GGA-PBE predicts that Ga2Ru (P4/mmm) has a density of electronic states g(E) within roughly 0.2 eV on either side of the Fermi level of 0.374 states/eV per atom and a mean Fermi velocity ⟨v_F⟩ of 8.255 10⁵ m/s.

GGA-PBEsol predicts that CoFe3Ni2 (C2/m) (+1% uniaxial strain along [001]) has a computed band-gap energy of 0.00 eV.

MACE-MPA-0 (machine-learned potential) gives CrMo2N4Nb (P-3m1) a polycrystalline shear modulus in the Voigt-Reuss-Hill approximation of 171.7 GPa, a Hill-averaged Young's modulus of 448.4 GPa, a c11 of 607.0 GPa, a c12 of 262.2 GPa, a c13 of 252.8 GPa and a c33 of 725.4 GPa.

r2SCAN meta-GGA predicts that In4Ga3PAs6 (R3m) (-1% uniaxial strain along [0001]) has a cell volume per atom of 25.5 A^3/atom.

HSE06@PBE predicts that B3 aluminum antimonide has a computed band-gap energy of 1.77 eV. In experiments on it, the band gap is 1.58 eV (zincblende, 300 K).

r²SCAN+D3(BJ) predicts that CuH12N2O6Si (P-1) has a heat of formation of -1.06 eV atom⁻¹.

WC gives ordered Zr0.25Ti0.75N (C2/m) (-1.5% uniaxial strain along [001]) a cell volume per atom of 10.0 A^3/atom.

rev-vdW-DF2 predicts that boron nitride (P-6m2) (+1.5% biaxial strain in the (0001) plane) has a cell volume per atom of 9.1 A^3/atom. As measured, unstrained BN (F-43m) has a volume of 5.91 Å³/atom (diffraction).

r²SCAN+D3(BJ)+SOC predicts that indium phosphide (R-3m) has a c33 of 152.7 GPa and a c44 of 28.64 GPa.

GGA-PBE predicts that ordered In0.5Al0.5P0.5Sb0.5 (Pmm2) (+1% biaxial strain in the (001) plane) has a lattice constant a of 4.289 angstrom, a lattice constant b of 4.358 angstrom, a cell length c of 6.010 angstrom, a theoretical density of 4.354 g/cc, an average nearest-neighbour interatomic distance of 2.557 angstrom and a minimum distance from Sb to its nearest neighbors of 2.663 angstrom.

SevenNet-l3i5 (machine-learned potential) predicts that calcite-type indium borate has a cell volume per atom of 10.9 A^3/atom. Experiment gives it a volume of 10.36 Å³/atom (296 K, diffraction).

DFT-LDA gives MoO8V3 (Cm) (at 12 GPa) a density of electronic states g(E) within roughly 0.4 eV on either side of the Fermi level of 0.353 states/eV per atom.

B3LYP predicts that Sr2HfSnO6 (I4/m) has a computed band-gap energy of 5.90 eV.

GGA-PBEsol predicts that O5SbTa (I4mm) (remark: doubtful: it includes the strain energy of another functional's geometry) has a heat of formation of -1.94 eV atom⁻¹.

DFT-LDA predicts that Ti2N2IBr (Pmm2) has a computed band-gap energy of 0.00 eV.

r2SCAN meta-GGA predicts that BRe3 (Cmcm) has a cell volume per atom of 12.3 A^3/atom. Experiment gives it a volume of 12.21 Å³/atom (diffraction).

SevenNet-0 (machine-learned potential) gives a 2D slab of tungsten disulfide (+1% biaxial strain in its plane) a strain energy E_s of 3.070 meV per atom and a mean normal membrane stress (tension positive) of 1.645 N/m.

DFT-LDA predicts that ordered Zr0.25Ti0.75O2 (P1) (+0.5% biaxial strain in the (001) plane) has a cell volume per atom of 11.8 A^3/atom.

LDA (VWN)+SOC predicts that MgZr3 (Pm-3m) has a density of electronic states g(E) within roughly 0.2 eV on either side of the Fermi level of 1.033 states/eV per atom.

PBE0 gives Mo2O11V2 (R-3m) (-0.5% uniaxial strain along [0001]) a computed band-gap energy of 2.44 eV.

GGA-PBEsol predicts that ScNbO4 (P-4m2) (at 3 GPa) has a lattice constant a of 3.468 angstrom, a cell length c of 5.117 angstrom, a theoretical density of 5.446 g/cc, an average nearest-neighbour interatomic distance of 2.003 angstrom, a minimum distance from O to its nearest neighbors of 1.966 angstrom and a distance from oxygen to the furthest atom in its first coordination sphere of 2.039 angstrom.

SevenNet-l3i5 (machine-learned potential) predicts that cubic lead titanate (Pm-3m) has a polycrystalline shear modulus in the Voigt-Reuss-Hill approximation of 86.59 GPa, a Hill-averaged Young's modulus of 221.9 GPa, a c11 of 281.6 GPa, a c12 of 113.4 GPa, a c44 of 88.30 GPa and a VRH Poisson's ratio of 0.282. Experimentally, it has a C11 of 234 GPa (cubic paraelectric, 783 K) and a C44 of 62 GPa (cubic paraelectric, 783 K). Experimentally, PbTiO3 (P4mm) has a Young's modulus of 81 GPa (298 K). Experimentally, PbTiO3 (phase not stated) has a Poisson's ratio of 0.2 (approximate, ceramic with PbTiO3 main phase).

WC predicts that AgW3 (P2/m) has a density of electronic states g(E) within roughly 0.2 eV on either side of the Fermi level of 0.655 states/eV per atom.

GGA-PBEsol predicts that GaN2Y (R-3m) has a theoretical density of 6.561 g/cc, an average nearest-neighbour interatomic distance of 2.249 angstrom, a lattice constant a of 3.277 angstrom, a cell length c of 15.24 angstrom and a ⟨d_NN⟩ (Ga site, 6-fold coordination) of 2.217 angstrom.